{"formula": "cesium manganese tribromide (CsMnBr₃)", "sg": "No. 194", "case": "(0001)-plane biaxial strain: -2%", "xc": "PBEsol+U", "remark": "not the ground state", "V/N [A^3/atom]": 31.2, "experimental value": "unstrained CsMnBr3 (P63/mmc): volume = 32.76 Å³/atom (diffraction)"}
{"formula": "CoPt₄Fe₃", "sg": "No. 139", "xc": "DFT-PBEsol", "remark": "not the ground state; doubtful: the cells may be in different spin or electronic states, so their differences needn't come from the stated change", "V/N [A^3/atom]": 13.3}
{"formula": "Hf₄Mo", "sg": "No. 69", "xc": "DFT-r2SCAN", "V/N [A^3/atom]": 20.7}
{"formula": "Co4CdIn3", "sg": "P4/mmm", "xc": "DFT (LDA)", "electronic DOS in a window of about ±0.2 eV centered on the Fermi energy [states/eV per atom]": 0.657}